First-principles data

When a neutral vacant fluorine site (VF) in tetragonal Sr₂ScO₃F (P4/nmm, No. 129) (supercell size: 28 atoms) is calculated with DFT (PBEsol), the total spin magnetic moment of the cell is 1 Bohr magnetons and the maximum atom-resolved spin moment is 0.033 Bohr magnetons.
We ran DFT (r2SCAN) on MgZrSn (P4/nmm) and found that its density of states within about 0.2 eV of the Fermi energy is 0.436 states/eV per atom.
In experiments on bulk NiSbS (P213), the band gap is 0 eV (metallic, no gap). We ran DFT (LDA) on the (001) surface of NiSbS (P213) (11.7 Å film) and found that its computed energy gap is 0.00 eV.
We ran WC on the (001) surface of Pt2SnBi (Pmmn) (14.8 Å film) (remark: doubtful) and found that its density of states within about 0.2 eV of the Fermi energy is 0.462 states/eV per atom.
We ran DFT (LDA) on neutral antisite silver on the gallium sublattice (AgGa) (site 1 of 2) in tetragonal NaAgGa₂S₄ (I4̄, No. 82) (32-atom cell, chemical potentials of the pure elements) (remark: doubtful: it includes the strain energy of another functional's geometry) and found that its defect formation enthalpy ΔHf is 3.56 eV.
When tetragonal BaZnAlSi₂ (100) (I4̄m2, No. 119) (6.7 Å thick film) is calculated with r2SCAN+SOC, the density of states within about 0.2 eV of the Fermi energy is 0.469 states/eV per atom.
When a neutral vacant sulfur site (VS) (site 2 of 2) in rhombohedral CsScS₂ (R3m, No. 160) (28-atom cell, chemical potentials of the pure elements) is calculated with MACE-MPA-0 (machine-learned potential), the defect formation enthalpy ΔHf is 3.17 eV.
When hexagonal Ru₃Ir (112̄0) (P6̄m2, No. 187) (4.0 Å thick film) is calculated with vdW-DF-cx (remark: doubtful: it includes the strain energy of another functional's geometry), the surface energy per unit area is 3.97 J/m2.
When a neutral vacant zirconium site (VZr) (next to 3 C and 3 N) in rhombohedral Zr₃CN (R3m, No. 160) (35-atom cell, chemical potentials of the pure elements) is calculated with DFT (PBEsol), the defect formation enthalpy ΔHf is 5.87 eV.
We ran DFT (r2SCAN) on orthorhombic CuCo₆Pd (Amm2, No. 38) and found that its magnetization M is 1.46 μ_B/atom.
We ran DFT (r2SCAN) on cubic ZrIrPdAl (110) (F4̄3m, No. 216) (9.0 Å thick film) and found that its electron work function is 4.12 eV.
We ran SevenNet-0 (machine-learned potential) on monoclinic Mg₂MoWN₄ (C2/m, No. 12) and found that its bulk modulus is 262 GPa.
When NaCl-type neptunium arsenide (001) (5.7 Å thick film) is calculated with optPBE-vdW, the magnetization M is 1.99 μ_B/atom.
We ran hybrid DFT (HSE06) on Ge substituting for As (next to 1 As and 3 Re) in Re3As7 (Im-3m) (1 in 28) and found that its density of states within about 0.4 eV of the Fermi energy is 0.336 states/eV per atom.
When lead at the tin position (PbSn) in hexagonal Y₁₀In₃Sn₃ (P6̄2m, No. 189) (on 1 of 6 sublattice sites) is calculated with DFT (PBEsol), the density of states within about 0.4 eV of the Fermi energy is 0.939 states/eV per atom.
We ran HSE12 on tetragonal CaRuP (100) (P4/nmm, No. 129) (12.1 Å thick film) (remark: doubtful: it includes the strain energy of another functional's geometry) and found that its surface energy per unit area is 1.23 J/m2.
When tellurium at the selenium position (TeSe) (2-fold site) in a sheet of WSnS₂Se₂ (25% Te doping) is calculated with BEEF-vdW (remark: doubtful), the electron work function is 5.92 eV.
We ran hybrid DFT (HSE06) on Cu substituting for Au in Nb3Au (P4/mmm) (1 in 8) and found that its density of states within about 0.4 eV of the Fermi energy is 0.740 states/eV per atom.
We ran DFT (r2SCAN) on cubic TaMnFeSn (110) (F4̄3m, No. 216) (8.6 Å thick film) and found that its surface energy per unit area is 1.27 J/m2.
When a neutral vacant rhodium site (VRh) in tetragonal Mg₂RhAu₄ (I4/mmm, No. 139) (supercell size: 28 atoms) is calculated with DFT (r2SCAN), the density of states within about 0.4 eV of the Fermi energy is 0.317 states/eV per atom.
We ran HSE03 on the (11-20) surface of hexagonal Gd2O2S (P-3m1) (7.6 Å film) and found that its E_vac − E_VBM is 4.86 eV.
We ran hybrid DFT (HSE06) on the (110) surface of Sn2SSe2Te (Imm2) (10.9 Å film) (remark: doubtful: it includes the strain energy of another functional's geometry) and found that its surface energy per unit area is 0.23 J/m2.
We ran hybrid DFT (HSE06) on the (0001) surface of Mg4NiCu2 (R-3m) (7.0 Å film) and found that its electron work function is 3.30 eV.
We ran HSE12 on In substituting for Sn in Nb3Mo3SnGe (R3) (1 in 4) and found that its density of states within about 0.4 eV of the Fermi energy is 0.286 states/eV per atom.